Task: estimate the GGA-PBEsol result for Si on the P site (site 1 of 5) in Ga3Al3P5As (#156) (x_Si = 5%).
Answer: unit cell dimension a 3.868 angstrom, length of lattice vector c 19.22 angstrom, average of the 4 shortest interatomic distances from the doping site 2.399 angstrom and volume change per atom 0.365 %

Task: estimate the GGA-PBEsol result for Cl on the S site (site 3 of 3) in ordered ZnS0.75Se0.25 (#6) (x_Cl = 8.33%).
Answer: unit cell dimension a 6.309 angstrom, b 3.864 angstrom, length of lattice vector c 6.698 angstrom, average of the 4 shortest interatomic distances from the doping site 2.535 angstrom and volume change per atom 2.298 %

Q: What does GGA-PBE give for Ge substituting for In (next to 3 As and 1 P) in In2PAs (P3m1) (1 in 18)?
A: The unit cell dimension a is 4.280 angstrom, the length of lattice vector c is 6.981 angstrom, the average of the 4 shortest interatomic distances from the doping site is 2.513 angstrom and the volume change per atom is -0.656 %.

Q: What does GGA-PBE give for CdS (P63/mmc)?
A: The unit cell dimension a is 3.883 angstrom, the length of lattice vector c is 6.488 angstrom, the mass density is 5.664 g/cm³, the ⟨d_NN⟩ is 2.767 angstrom and the minimum distance between any two atoms is 2.767 angstrom.
In the lab, CdS (phase not stated) shows a density of 4.82 g/cm³ (single crystal, hexagonal, class 6mm).

Q: What does GGA-PBEsol give for Si on the Ga site in SrLaGaO4 (strontium lanthanum gallate) (#107) (1 out of 5)?
A: The unit cell dimension a is 3.801 angstrom, the length of lattice vector c is 12.48 angstrom, the average of the 6 shortest interatomic distances from the doping site is 1.824 angstrom and the volume change per atom is -2.039 %.

Task: estimate the r²SCAN result for Al on the Ge site in SnGeCSi5 (#1) (1 out of 4).
Answer: unit cell dimension a 3.704 angstrom, b 6.630 angstrom, length of lattice vector c 6.576 angstrom, average of the 4 shortest interatomic distances from the doping site 2.471 angstrom and volume change per atom -0.040 %

Q: What does r2SCAN+D3(BJ) give for In on the Mo site (next to 6 Se) in ordered W0.5Mo0.5Se1.5Te0.5 (#156) (x_In = 16.7%)?
A: The unit cell dimension a is 3.403 angstrom, the length of lattice vector c is 26.48 angstrom, the average of the 6 shortest interatomic distances from the doping site is 2.744 angstrom and the volume change per atom is 2.121 %.

Q: What does GGA-PBEsol give for ordered In0.5Ga0.5P0.5As0.5 (#1)?
A: The unit cell dimension a is 4.075 angstrom, the b is 7.064 angstrom and the length of lattice vector c is 10.81 angstrom.

Task: estimate the GGA-PBEsol result for Li2AgGe (#225).
Answer: unit cell dimension a 6.178 angstrom, mass density 5.474 g/cm³, ⟨d_NN⟩ 2.675 angstrom and minimum distance between any two atoms 2.675 angstrom

Task: estimate the GGA-PBE result for Ni substituting for Co (next to 12 Co) in Co3Cu (P-6m2) (3.7% Ni).
Answer: unit cell dimension a 2.498 angstrom, length of lattice vector c 8.225 angstrom, average of the 12 shortest interatomic distances from the doping site 2.479 angstrom and volume change per atom -0.220 %

Task: estimate the GGA-PBEsol result for Cd on the In site (site 2 of 3) in ScIn3O6 (#146) (1 out of 12).
Answer: unit cell dimension a 5.473 angstrom, length of lattice vector c 14.53 angstrom, average of the 6 shortest interatomic distances from the doping site 2.273 angstrom and volume change per atom 0.621 %

Q: What does GGA-PBE give for Ge on the As site in In2GaP2As (#156) (1 out of 4)?
A: The unit cell dimension a is 4.159 angstrom, the length of lattice vector c is 10.25 angstrom, the average of the 4 shortest interatomic distances from the doping site is 2.543 angstrom and the volume change per atom is 0.169 %.

Task: estimate the GGA-PBEsol result for As on the Te site (next to 3 Bi) in Bi3SbSe2Te4 (#8) (x_As = 12.5%).
Answer: unit cell dimension a 19.96 angstrom, b 4.221 angstrom, length of lattice vector c 7.298 angstrom, average of the 3 shortest interatomic distances from the doping site 2.848 angstrom and volume change per atom -3.000 %

Task: estimate the r²SCAN result for Al2ZrO5 (#63).
Answer: unit cell dimension a 3.632 angstrom, b 9.538 angstrom, length of lattice vector c 10.29 angstrom, mass density 4.196 g/cm³, ⟨d_NN⟩ 1.883 angstrom and avg. distance from Zr to its 6 NNs 2.098 angstrom

Task: estimate the GGA-PBEsol result for CoCu (#166).
Answer: unit cell dimension a 2.468 angstrom, length of lattice vector c 12.47 angstrom, mass density 9.274 g/cm³, ⟨d_NN⟩ 2.468 angstrom and minimum distance between any two atoms 2.468 angstrom

Q: What does GGA-PBEsol give for LiAu3 (Pm-3m)?
A: The unit cell dimension a is 3.982 angstrom, the mass density is 15.72 g/cm³, the ⟨d_NN⟩ is 2.816 angstrom and the minimum distance between any two atoms is 2.816 angstrom.
In experiments on LiAu3 (Pm-3m), a = 3.973 Å (diffraction).

Q: What does GGA-PBEsol give for ordered Ge0.4Si0.6 (#8)?
A: The unit cell dimension a is 6.759 angstrom, the b is 19.52 angstrom and the length of lattice vector c is 3.910 angstrom.

Q: What does r²SCAN give for S substituting for As in SrCu2As2 (P-3m1) (8.33% S)?
A: The unit cell dimension a is 4.071 angstrom, the length of lattice vector c is 7.140 angstrom, the average of the 4 shortest interatomic distances from the doping site is 2.459 angstrom and the volume change per atom is -0.637 %.

Task: estimate the r²SCAN result for vanadium on the Se site in trigonal K1.5Na0.5SeO4 (1 out of 6).
Answer: unit cell dimension a 5.850 angstrom, length of lattice vector c 7.505 angstrom, average of the 4 shortest interatomic distances from the doping site 1.706 angstrom and volume change per atom 0.710 %

Task: estimate the PBE+D3(BJ) result for ordered WSe0.25S1.75 (#160).
Answer: unit cell dimension a 6.343 angstrom, length of lattice vector c 18.29 angstrom, mass density 8.117 g/cm³, ⟨d_NN⟩ 2.418 angstrom and average layer-to-layer distance 6.098 angstrom

Task: estimate the GGA-PBEsol result for Ti on the Zr site (site 3 of 3) in Zr5Al2C3 (#12) (1 out of 15).
Answer: unit cell dimension a 5.692 angstrom, b 3.286 angstrom, length of lattice vector c 17.18 angstrom, average of the 3 shortest interatomic distances from the doping site 2.156 angstrom and volume change per atom -1.353 %

Q: What does GGA-PBEsol give for β-tin elemental silicon (#141)?
A: The unit cell dimension a is 4.787 angstrom and the length of lattice vector c is 2.635 angstrom.

Task: estimate the GGA-PBEsol result for MgSnN2 (magnesium tin nitride) (#160).
Answer: unit cell dimension a 3.409 angstrom, length of lattice vector c 16.83 angstrom, mass density 5.028 g/cm³, ⟨d_NN⟩ 2.050 angstrom and minimum distance between any two atoms 1.997 angstrom

Q: What does GGA-PBE give for Zn on the Pt site in Pt2Si3 (#194) (1 out of 12)?
A: The unit cell dimension a is 3.950 angstrom, the length of lattice vector c is 12.09 angstrom, the average of the 8 shortest interatomic distances from the doping site is 2.594 angstrom and the volume change per atom is 0.413 %.